Within PBE+D3(BJ), TaMo3S8 (P-6m2) (+4.5% uniaxial strain along [0001]) is found to have a density of states within about 0.4 eV of the Fermi level of 0.174 states/eV per atom, an energy relative to the unstrained cell of 5.443 meV/atom and a uniaxial stress, positive in tension of 1.915 GPa.
fluorite CdF2 (Fm-3m) was studied in r²SCAN, where its energy relative to the P6222 structure equals -355.1 meV/atom.
Within GGA-PBE, Na3As-type Na3Sb is found to have a volume of 29.9 Å³ per atom. Experiment gives it a volume of 29.48 Å³/atom (diffraction).
BiAlO3 (R3m, No. 160) (-3% equibiaxial strain in (0001)) was studied in GGA-PBE, where its lattice constant a equals 5.258 Å, its lattice constant c equals 6.858 Å, its density equals 8.615 g/cm³, its mean distance to the nearest neighbour equals 1.944 Å, its shortest distance from Al to its first shell of neighbours equals 1.854 Å and its longest distance from Al to its first shell of neighbours equals 1.956 Å. Experimentally, unstrained BiAlO3 (perovskite, R3c) has a density of 8.201 g/cm³ (from unit-cell volume).
Within GGA-PBEsol, InGaSe3 (I4/mcm, No. 140) is found to have a density of 6.033 g/cm³, a mean distance to the nearest neighbour of 2.592 Å, a lattice constant a of 6.885 Å, a lattice constant c of 9.788 Å and a mean distance from the Se site to its first shell of neighbours of 2.691 Å.
YScAl4N6 (Cm) was studied in r²SCAN, where its volume equals 10.1 Å³ per atom.
Within PBE+U, CuO2 (Fd-3m, No. 227) (at p = 4 GPa) is found to have a magnetic moment of 0.33 μB per atom.
Within r²SCAN, ordered Sn0.5Si0.5O2 (P21, No. 4) is found to have an electron effective mass of 0.60 electron masses.
ordered Ge0.2Si0.8C (Cm, No. 8) was studied in GGA-PBE, where its lattice constant a equals 10.39 Å, its lattice constant b equals 3.134 Å, its lattice constant c equals 7.677 Å, its density equals 3.740 g/cm³, its mean distance to the nearest neighbour equals 1.904 Å and its β of the conventional cell equals 119.5 °.
Within PBE+D3(BJ), ordered SnS1.25Se0.75 (Cm, No. 8) (ordered, space group Cm, 33% unlike pairs) is found to have a volume of 23.7 Å³ per atom.
A sheet of Zr2Sn2SSe7 (+2.4% uniaxial strain in its plane, at right angles to a shortest lattice vector, other dimensions held) was studied in PET-MAD-S 1.6 (machine-learned potential), where its energy relative to the unstrained cell equals 4.075 meV/atom and its uniaxial stress, positive in tension equals 1.296 N/m.
A sheet of WS2 (+0.75% biaxial strain in its plane) was studied in GGA-PBEsol, where its ionization energy equals 5.78 eV.
Ir2Ni2SiGe3 (Pm) (at 8 GPa) was studied in GGA-PBE, where its volume equals 14.0 Å³ per atom.
ordered Nb0.5Ta0.5C (R-3m, No. 166) was studied in LDA (remark: doubtful: it includes the strain energy of another functional's geometry), where its formation energy equals -0.69 eV per atom.
Within BLYP, BaCaTi2O6 (Pmm2) (remark: doubtful: it includes the strain energy of another functional's geometry) is found to have a formation energy of -3.33 eV per atom.
GdRu2Si2 (I4/mmm, No. 139) was studied in GGA-PBEsol, where its formation energy equals -0.92 eV per atom.
Hf4NbN5 (I4/mmm, No. 139) was studied in WC, where its density of states within about 0.2 eV of the Fermi level equals 0.288 states/eV per atom.
Mn5FeSn2 (Amm2) (+2.4% biaxial strain in the (010) plane) was studied in r²SCAN, where its density of states within about 0.2 eV of the Fermi level equals 0.832 states/eV per atom, its spin polarisation near the Fermi level equals -33.00 % and its largest spin moment on one atom equals 3.224 μB.
w-AlN (+2.25% [1-100]/[0001] shear strain) was studied in GGA-PBEsol, where its lowest optical phonon at the zone centre (negative if imaginary) equals 235.3 cm⁻¹, its mean electronic relative permittivity equals 4.567 and its long-wavelength refractive index (mean over directions) equals 2.137. Measurements on unstrained AlN (P63mc) find an electronic permittivity of 4.6. Measurements on unstrained AlN (wurtzite, P63mc) find a refractive index of 2.15 (300 K, infrared).
Within PET-MAD-S 1.6 (machine-learned potential), RbTlO2 (R-3m, No. 166) is found to have a volume of 16.8 Å³ per atom.
Within GGA-PBE, ordered GaP0.5As0.5 (P3m1, No. 156) (at p = 3 GPa) is found to have a volume of 21.7 Å³ per atom.
Within MACE-MPA-0 (machine-learned potential), ZnSnO3 (Pnma, No. 62) is found to have an energy relative to the P2/c structure of -103.4 meV/atom.
SiC (P63/mmc, No. 194) (at p = 2 GPa) was studied in rev-vdW-DF2, where its lowest optical phonon at the zone centre (negative if imaginary) equals 37.09 cm⁻¹.
Within GGA-PBEsol, LiLaW2O8 (I-4, No. 82) is found to have a volume of 13.2 Å³ per atom.
Within LDA, ordered Zr0.5Hf0.5N (P4/mmm, No. 123) is found to have a formation energy of -2.17 eV per atom.
Mo4S3Se4Te (Pm) (-0.5% uniaxial strain along [010]) was studied in GFN1-xTB (tight binding) (remark: doubtful: it relaxed to a cell whose proportions differ from the given one's by over 8%), where its energy relative to the unstrained cell equals 0.208 meV/atom and its uniaxial stress, positive in tension equals -0.678 GPa.
Within r²SCAN, NiCrF5 (C2/c) is found to have a largest spin moment on one atom of 2.880 μB.
Within GGA-PBE, α-CdSO4 is found to have a volume of 13.0 Å³ per atom. In experiments on it, the volume is 12.12 Å³/atom (diffraction).
Within GFN1-xTB (tight binding), wurtzite InP is found to have a volume of 26.7 Å³ per atom. In the lab, InP (F-43m) shows a volume of 25.03 Å³/atom (diffraction).
HfTi2TaSi4 (Pmmm, No. 47) was studied in GGA-PBE, where its lowest optical phonon at the zone centre (negative if imaginary) equals -33.89 cm⁻¹.
Within GGA-PBE, BN (F-43m) (-2.4% uniaxial strain along [110]) is found to have a density of 3.529 g/cm³, a mean distance to the nearest neighbour of 1.549 Å, a shortest distance from B to its first shell of neighbours of 1.549 Å, a longest distance from B to its first shell of neighbours of 1.571 Å and a mean transverse strain of 0.253 %. In the lab, unstrained BN (zincblende, F-43m) shows a density of 3.49 g/cm³ (ceramic, sintered compact).
NbWMo2 (P2/m, No. 10) (+1% equibiaxial strain in (001)) was studied in GGA-PBE, where its calculated band gap equals 0.00 eV.